1. TiSiC2 (P-4m2), neutral Si vacancy, 32-atom cell: rev-vdW-DF2 (remark: doubtful: the moment doesn't fit the electron count, so bands are partly filled on this k-mesh) calculated maximum gap around the Fermi energy 0.611 eV, calculated occupied-unoccupied gap 0.000 eV
2. C₂NH₈Br (P2₁/m), bromine-site tellurium (TeBr), 1-in-4 replacement: HSE06+D3 calculated maximum gap around the Fermi energy 3.338 eV, calculated occupied-unoccupied gap 1.383 eV, total magnetic moment per cell 1 μ_B, maximum local spin moment 0.579 μ_B
3. Al₂S₂ClBr (Cm), sulfur-site nitrogen (NS) (site 2 of 2), 1-in-12 replacement: r2SCAN+D3(BJ) calculated maximum gap around the Fermi energy 3.195 eV, calculated occupied-unoccupied gap 0.599 eV
4. Ca₄LuB₃O₁₀ (Cm), neutral vacancy on the oxygen sublattice (VO) (site 5 of 6), 36-site supercell: HSE06 calculated maximum gap around the Fermi energy 3.592 eV, calculated occupied-unoccupied gap 3.592 eV
5. BaSe₂O₅ (C2/c), neutral vacancy on the oxygen sublattice (VO) (site 3 of 3), 32-site supercell: HSE06+D3(BJ) calculated maximum gap around the Fermi energy 3.254 eV, calculated occupied-unoccupied gap 3.254 eV
6. YBiO₃ (R3c): HSE06 calculated maximum gap around the Fermi energy 4.438 eV, calculated occupied-unoccupied gap 4.438 eV; vs experiment: YBiO3 (defective fluorite-type cubic, Fm-3m): smallest direct gap = 3.6 eV (film, spectroscopic ellipsometry and optical transmission)
7. Al₆N₃P₂As (Pm), arsenic-site tellurium (TeAs), 1-in-4 replacement: HSE06 calculated maximum gap around the Fermi energy 0.227 eV, calculated occupied-unoccupied gap 0.000 eV
8. CdBiS2Cl (C2/m), neutral Bi-on-Cd antisite (next to 6 S), 30-atom cell: HSE06 calculated maximum gap around the Fermi energy 1.844 eV, calculated occupied-unoccupied gap 0.000 eV, maximum local spin moment 0.240 μ_B
9. In₇AlAs₃Sb₅ (P3m1): r2SCAN50 calculated maximum gap around the Fermi energy 1.641 eV, calculated occupied-unoccupied gap 1.641 eV
10. GeS₂ (Fdd2): HSE06 calculated maximum gap around the Fermi energy 3.641 eV, calculated occupied-unoccupied gap 3.641 eV; vs experiment: GeS2 (amorphous): optical gap = 3.15 eV
11. K₂ZnGe₂O₆ (C222₁): r2SCANh calculated maximum gap around the Fermi energy 4.465 eV, calculated occupied-unoccupied gap 4.465 eV
12. Cs₃MnCl₅ (I4/mcm): r2SCAN+rVV10 calculated maximum gap around the Fermi energy 4.075 eV, calculated occupied-unoccupied gap 4.075 eV
13. wolframite-type ScTaO₄ (P2/c), scandium-site copper (CuSc), 1-in-4 replacement: HSE06 calculated maximum gap around the Fermi energy 3.001 eV, calculated occupied-unoccupied gap 2.100 eV, total magnetic moment per cell 2 μ_B, maximum local spin moment 1.127 μ_B
14. MnTeMoO₆, two-dimensional structure: HSE03 calculated maximum gap around the Fermi energy 2.419 eV, calculated occupied-unoccupied gap 2.419 eV, maximum local spin moment 4.367 μ_B
15. Lu₆WO₁₂ (R-3), oxygen-site sulfur (SO) (next to 4 Lu), with 8.33% sulfur: TPSS calculated maximum gap around the Fermi energy 2.532 eV, calculated occupied-unoccupied gap 2.532 eV
16. AlN, nitrogen-site selenium (SeN), 1-in-24 replacement: HSE06 calculated maximum gap around the Fermi energy 4.941 eV, calculated occupied-unoccupied gap 0.000 eV; vs experiment: undoped AlN (2H, P63mc): band gap = 6.2 eV (direct)
17. spinel MgIn₂Se₄, neutral vacancy on the selenium sublattice (VSe), 28-site supercell: GW (G0W0 from r2SCAN) calculated maximum gap around the Fermi energy 1.687 eV, calculated occupied-unoccupied gap 1.687 eV
18. InGaAl4As6 (Pm), neutral Ga-on-As antisite (site 5 of 6), 24-atom cell: HSE06 (remark: doubtful: the moment doesn't fit the electron count, so bands are partly filled on this k-mesh) calculated maximum gap around the Fermi energy 0.605 eV, calculated occupied-unoccupied gap 0.000 eV, total magnetic moment per cell 0.501 μ_B, maximum local spin moment 0.108 μ_B
19. Sc₅AgSe₈ (I-4m2): B1WC calculated maximum gap around the Fermi energy 2.083 eV, calculated occupied-unoccupied gap 2.083 eV
20. TiSnS₃Se, neutral vacancy on the sulfur sublattice (VS) (site 2 of 3) in a sheet, 36-site supercell: HISS calculated maximum gap around the Fermi energy 0.491 eV, calculated occupied-unoccupied gap 0.000 eV
21. Al₃PO₇ (R3m): PBEsol+D3 calculated maximum gap around the Fermi energy 5.466 eV, calculated occupied-unoccupied gap 5.466 eV
22. ZrTiI₄, neutral titanium-on-zirconium antisite (TiZr) in a sheet, 36-site supercell: HSE06 (remark: doubtful: the cells may be in different spin or electronic states, so their differences needn't come from the stated change) calculated maximum gap around the Fermi energy 0.547 eV
23. Ga₇As₆Sb (Cm): HSE06 calculated maximum gap around the Fermi energy 0.848 eV, calculated occupied-unoccupied gap 0.848 eV
24. InAl₃As₄ (Pmm2), indium-site gallium (GaIn), 1-in-4 replacement: DD-RSH-CAM calculated maximum gap around the Fermi energy 2.109 eV, calculated occupied-unoccupied gap 2.109 eV